[r2SCAN+SOC] LaAuIn in P-62m: density of states within about 0.2 eV of the Fermi level = 0.435 states/eV per atom
[DFT-PBEsol] Ga1 Mo3 in Pm-3n, No. 223, on the lattice of Cr3Ga: density of states within about 0.2 eV of the Fermi level = 0.269 states/eV per atom
[PBEsol+U] CdAg in Pm-3m: density of states within about 0.2 eV of the Fermi level = 0.246 states/eV per atom, mean Fermi velocity = 15.63 10⁵ m/s
[DFT-PBEsol] Mo1 O5 V1 in Amm2, No. 38, on the lattice of NbMoO5: density of states within about 0.2 eV of the Fermi level = 0.350 states/eV per atom, spin polarisation near the Fermi level = 63.04 %, largest spin moment on one atom = 0.649 μB; vs measured: unstrained Mo1 O5 V1 (P4/n): ordered moment 0.41 μB (for V, 2 K, neutron powder diffraction)
[DFT-PBEsol] Pb2 Pd1 in I4/mcm, No. 140: density of states within about 0.2 eV of the Fermi level = 0.490 states/eV per atom, melting point = 735.9 K; vs measured: melting point 735 K
[WC] Cu1 F1 P1 Pb1 in P4/mmm, No. 123: density of states within about 0.2 eV of the Fermi level = 0.188 states/eV per atom, mean Fermi velocity = 10.81 10⁵ m/s, shear modulus (Hill average) = 31.51 GPa, Young's modulus (Hill average) = 81.88 GPa, elastic constant C11 = 82.28 GPa, elastic constant C12 = 39.40 GPa
[DFT-r2SCAN] Co1 Ge1 Ti1 in P-62m, No. 189: density of states within about 0.2 eV of the Fermi level = 0.606 states/eV per atom, spin polarisation near the Fermi level = 16.77 %, largest spin moment on one atom = 0.489 μB
[PBE+D3(BJ)] Ga1 Mg6 Sb1 in Pmm2, No. 25: density of states within about 0.2 eV of the Fermi level = 0.369 states/eV per atom